First-principles data

| compound | space group | system | theory | result | experimental value |
|---|---|---|---|---|---|
| B1 ZnO | - | - | DD-RSH-CAM with spin-orbit coupling | offset of the lowest direct gap above the band gap calculated with DD-RSH-CAM 0.88 eV | - |
| Ta3NbTc4 intermetallic | Im-3m, No. 229 | (2 1 1) slab | r2SCAN | surface energy per unit area 3.3 J m-2 | - |
| Pd3S (palladium sulfide) | Cmcm, No. 63 | - | r2SCAN | λ⟨ω²⟩ (r2SCAN, with any SOC correction) 72 meV²; logarithmically averaged phonon energy ħω_log 12.6 meV | - |
| HfTiNb4O8N4 | C2/m | - | r2SCAN with the gap of HSE06, with independent particles | film k at 532 nm 0.00; optical constant n of the film at a wavelength of 532 nm 2.60 | - |
| zinc blende BP | - | - | HSE06 | calculated minimum direct energy gap 4.35 eV; ρ 3.00 g/cm³; energy above the lowest-energy combination of other phases -303 meV/atom | density 2.97 g/cm³ (sphalerite, theoretical (X-ray) density); BP (F-43m): smallest direct gap 4.25 eV (film, photo- and electroreflectance) |
| NaCuAl2Te4 (sodium copper aluminum telluride) | I-42m, No. 121 | - | r2SCAN+rVV10 | incompressibility 44 GPa | - |
| GdAsO4 | I41/amd, No. 141 | temperature: 300 | Boltzmann equation in PET-OMat, on a structure that the potential relaxed and DFT didn't | mean lattice thermal conductivity κL at room temperature (BTE, machine learning potential) 7.90 W m⁻¹ K⁻¹; MLIP-BTE lattice thermal conductivity κL in the best-conducting direction at room temperature 10.24 W m⁻¹ K⁻¹; lowest directional lattice thermal conductivity at room temperature from the Boltzmann transport equation with a machine-learning interatomic potential 6.73 W m⁻¹ K⁻¹; lattice thermal conductivity anisotropy ratio κ_max/κ_min at room temperature (BTE, machine-learned potential) 1.52; isotropic average of κl at room temperature in the absence of isotopic disorder (MLFF-based Boltzmann transport calculation) 7.95 W m⁻¹ K⁻¹; average phonon linewidth as a percentage of frequency at room temperature from a BTE calculation with a machine learning potential (MLP) 1.47 % | - |
| WReB (tungsten rhenium boride) | Ima2, No. 46 | - | r2SCAN, with independent particles | film k at 365 nm 2.88; optical constant n of the film at a wavelength of 365 nm 2.97 | - |
| Cu2Mg2Hg3CdGa2Te10 | C2, No. 5 | - | r2SCAN | shear modulus 17 GPa; Young's modulus of elasticity 46 GPa | - |
| SrGa2O4 | P21 | (010) surface | r2SCAN | surface energy per unit area 1.3 J m-2 | - |
| YAlN2 | P3121 | - | DD-RSH-CAM with spin-orbit coupling | offset of the lowest direct gap above the band gap calculated with DD-RSH-CAM 0.25 eV | - |
| MgMoO4 (magnesium molybdenum oxide) | P21/m, No. 11 | temperature: 300 | r2SCAN+U | r2SCAN+U Boltzmann-transport lattice thermal conductivity κl along the highest-κ direction at room temperature 2.84 W m⁻¹ K⁻¹; average lattice thermal conductivity of the isotopically pure crystal at room temperature (BTE, r2SCAN+U) 2.27 W m⁻¹ K⁻¹; Γ_4ph/Γ_total of heat-carrying phonons at room temperature (r2SCAN+U, BTE) 14.3 %; Λ50 (r2SCAN+U phonon BTE, 300 K) 19.6 nm; κph,a (300 K, r2SCAN+U BTE) 2.84 W m⁻¹ K⁻¹; lattice thermal conductivity along the b axis at room temperature (BTE, r2SCAN+U) 2.08 W m⁻¹ K⁻¹ | - |
| dimorphite (As4S3) | Pnma | - | at 0 K, the Pockels tensor | largest component of the clamped Pockels tensor 0.00 pm/V; n³r^S/ε in the optimum orientation (ε ∥ applied field) 0.00 pm/V; maximum clamped electro-optic figure of merit n³r 0.00 pm/V | - |
| PbTaS3 | Pnma | - | r2SCAN | mean atomic volume 22 Å3/atom | - |
| AgAuSiSe3 | Cc, No. 9 | temperature: 600, bands: hse06, carriers: electrons, doping: 19 | perturbation theory (r2SCAN) | optical dielectric constant (AMSET input) 8.0 | - |
| hexagonal Y2O2S | - | - | r2SCAN | total magnetic moment per atom 0.0 μB/atom | - |
| ZrSnSi2Se6 | P312, No. 149 | - | HSE06 | calculated minimum direct energy gap 1.64 eV | - |
| RhVO4 (rhodium vanadium oxide) | P2/c, No. 13 | - | r2SCAN+U | ρ 6.10 g/cm³; energy above the lowest-energy combination of other phases 34 meV/atom; DOS at the Fermi level 0.06 per eV per atom | - |
| Lu2HfZrAuTl3 | P4mm | - | r2SCAN | formation energy from the elements -0.3 eV atom⁻¹ | - |
| Ba2MgTaO6 (barium magnesium tantalum oxide) | Fm-3m, No. 225 | - | r2SCAN+rVV10 | incompressibility 132 GPa | - |
| TiNbO3N | P21 | - | r2SCAN | clamped-ion permittivity ε∞ computed with the r2SCAN functional 8.06 | - |
| CaCo6O12 (calcium cobalt oxide) | C2/c, No. 15 | - | r2SCAN+U | incompressibility 50 GPa | - |
| Mg5Al6O14 | R3 | - | r2SCAN | total magnetic moment per atom 0.0 μB/atom | - |
| TiMoN2 (titanium molybdenum nitride) | P63/mmc, No. 194 | - | r2SCAN | shear modulus 138 GPa; Young's modulus of elasticity 363 GPa | - |
| Ca2P (calcium phosphide) | R-3m, No. 166 | - | r2SCAN | ρ 1.81 g/cm³; energy above the lowest-energy combination of other phases 107 meV/atom; cohesion energy 3.55 eV atom⁻¹; DOS at the Fermi level 0.31 per eV per atom | - |
| Na2BiInSe4 (sodium bismuth indium selenide) | P2/c, No. 13 | (1 2 1) slab | r2SCAN | surface energy per unit area 0.2 J m-2 | - |
| MgAl2As2Se | Pmn21, No. 31 | - | r2SCAN+rVV10 | total magnetic moment per atom 0.0 μB/atom | - |
| Na6MnO4 | P63mc | - | r2SCAN | ρ 2.89 g/cm³; energy above the lowest-energy combination of other phases 34 meV/atom; cohesion energy 3.39 eV atom⁻¹ | - |
| MnAl2Te4 | I-4 | - | a learned potential, at 300 K with vibrations, on a structure that the potential relaxed and DFT didn't | V(300 K) from an ML potential including phonons 31.30 Å3/atom | - |
| ZnMnS2 (zinc manganese sulfide) | Pna21, No. 33 | - | HSE06 | calculated minimum direct energy gap 3.67 eV; ρ 3.63 g/cm³; energy above the lowest-energy combination of other phases 7 meV/atom | - |
| CuBe2BS4 | Pnma, No. 62 | - | r2SCAN+rVV10 | calculated minimum direct energy gap 2.51 eV | - |
| Ti4WSiB2 | I4/mcm, No. 140 | - | r2SCAN | mean atomic volume 13 Å3/atom | - |